Compound	Symmetry	Case	measured	Theory	Remark	Result
ordered W$_{0.25}$Mo$_{0.75}$	No. 10	+1.5% [001] uniaxial strain	-	r2SCAN	-	largest Mo–ligand distance in the first coordination shell 2.776 Å; average transverse strain -0.429 %
Co2Ni2AgAl5	P2/m	-	-	PBEsol+DMFT	-	maximum long-time d-shell magnetic moment in the paramagnetic phase 0.242 μ_B; largest unscreened (instantaneous) d-shell local moment 1.333 μ_B; mass enhancement factor 1.384
CsPo	No. 194	-	-	PBEsol	doubtful	E − E(Pbam) 1.230 meV/atom
Zr$_{2}$Ti$_{4}$GeAs$_{2}$	No. 38	+3% (001) biaxial strain	-	PBEsol	-	E$_{strained}$ − E$_{unstrained}$ 17.92 meV/atom; half-trace of the in-plane stress tensor (compression negative) 5.805 GPa
β-lead dioxide	No. 136	+3% (001) biaxial strain	unstrained PbO2 (tetragonal, P42/mnm): refractive index = 2.229 (293 K)	r²SCAN+rVV10	-	power reflection coefficient at 589 nm 20.78 %; refractive index n (λ = 589 nm) 2.455; imaginary refractive index (589 nm) 0.678; refractive index n (λ = 193 nm) 1.648; imaginary refractive index (193 nm) 0.809
indium(I) bromide	No. 63	-1.5% (010) biaxial strain	unstrained InBr (Cmcm): volume = 32.67 Å³/atom (diffraction)	PET-OMAD-S+D3(BJ) (machine-learned potential)	-	average volume per atom 28.1 A^3/atom
Ru-Ir-Ni-Al compound Ru$_{3}$Ir$_{2}$NiAl$_{2}$	No. 123	-	-	PET-OMat-S (machine-learned potential)	-	formation enthalpy -0.28 eV/atom
tritin tetroxide	No. 14	-	-	LDA	-	calculated lowest direct bandgap 2.117 eV
In$_{3}$Ga$_{3}$N$_{3}$PAs$_{2}$	No. 1	under an applied pressure of 4.5 GPa	-	HSE06	-	calculated band gap 0.00 eV
hafnium disulfide	No. 29	-	-	BLYP	-	direction-averaged hole mass m$_{h}$ (harmonic mean) 0.376 m_0
Mg$_{2}$ZnBN$_{3}$	No. 194	-2.25% (0001) biaxial strain	-	r2SCAN	-	direction-averaged hole mass m$_{h}$ (harmonic mean) 0.468 m_0; E$_{strained}$ − E$_{unstrained}$ 11.17 meV/atom; half-trace of the in-plane stress tensor (compression negative) -6.680 GPa
Pt-Mg-Ga compound Pt$_{4}$MgGa$_{5}$	No. 8	-	-	HSEsol	-	calculated band gap 0.00 eV